Calculated properties

Q: What does r2SCAN+U give for LiCrV(PO₄)₂(OH)₂ [P1]?
A: The mean atomic volume is 10.2 Å³ per atom.

Q: What does r²SCAN give for NASICON-type silver zirconium phosphate?
A: The mean atomic volume is 14.4 Å³ per atom.

Task: estimate the r²SCAN result for Y₆CoPd₂ [P2₁/c].
Answer: mean atomic volume 26.2 Å³ per atom

Q: What does r²SCAN give for BaScMg₂ [P4/mmm]?
A: The mean atomic volume is 30.9 Å³ per atom.

Q: What does r2SCAN+rVV10 give for CeOBr₂ [P6₃/mmc]?
A: The mean atomic volume is 23.5 Å³ per atom.

Task: estimate the r²SCAN result for CsZnAcF₆ [Imma].
Answer: mean atomic volume 18.3 Å³ per atom

Task: estimate the r²SCAN result for Ag4SeF3 [I4/mmm].
Answer: mean atomic volume 16.1 Å³ per atom

Task: estimate the r2SCAN+rVV10 result for CuPdTe3 [P21/m].
Answer: mean atomic volume 25.2 Å³ per atom

Q: What does r²SCAN give for ordered Ta₀.₅Nb₀.₅Sn₂ [I4/mcm]?
A: The mean atomic volume is 22.7 Å³ per atom.

Q: What does r²SCAN give for Ti₆AgBi [Amm2]?
A: The mean atomic volume is 18.1 Å³ per atom.

Task: estimate the r2SCAN+rVV10 result for Ba₂NiCu [R3m].
Answer: mean atomic volume 33.4 Å³ per atom

Task: estimate the r2SCAN+rVV10 result for KCdZnCl₅ [C2/c].
Answer: mean atomic volume 26.4 Å³ per atom

Q: What does r²SCAN give for SrPt₃Sn₂ [P6/mmm]?
A: The mean atomic volume is 21.3 Å³ per atom.

Q: What does r²SCAN give for VNi4Pd [F-43m]?
A: The mean atomic volume is 11.6 Å³ per atom.

Task: estimate the r²SCAN result for LaIrSn [P-62m].
Answer: mean atomic volume 23.1 Å³ per atom

Q: What does r2SCAN+rVV10 give for ordered Ba₂AsBr₀.₇₅Cl₀.₂₅ [R-3m]?
A: The mean atomic volume is 37.6 Å³ per atom.

Q: What does r²SCAN give for TiMoRe [Cmcm]?
A: The mean atomic volume is 15.3 Å³ per atom.

Task: estimate the r2SCAN+rVV10 result for CsTl₂AcBr₆ [R3].
Answer: mean atomic volume 42.3 Å³ per atom

Q: What does r2SCAN+rVV10 give for CsAgSe4 [P212121]?
A: The mean atomic volume is 30.0 Å³ per atom.
In experiments on it, the volume is 30.79 Å³/atom (diffraction).

Q: What does r²SCAN give for LiTmSiO₄ [Pnma]?
A: The mean atomic volume is 11.6 Å³ per atom.

Q: What does r²SCAN give for LaNiSb [I41md]?
A: The mean atomic volume is 23.9 Å³ per atom.

Q: What does r²SCAN give for Y₂FeRuSi₂ [P-4m2]?
A: The mean atomic volume is 18.5 Å³ per atom.

Q: What does r2SCAN+rVV10 give for AgRhTe₄ [P2/m]?
A: The mean atomic volume is 26.2 Å³ per atom.

Q: What does r²SCAN give for HfZrFeSi₂ [C2/m]?
A: The mean atomic volume is 16.0 Å³ per atom.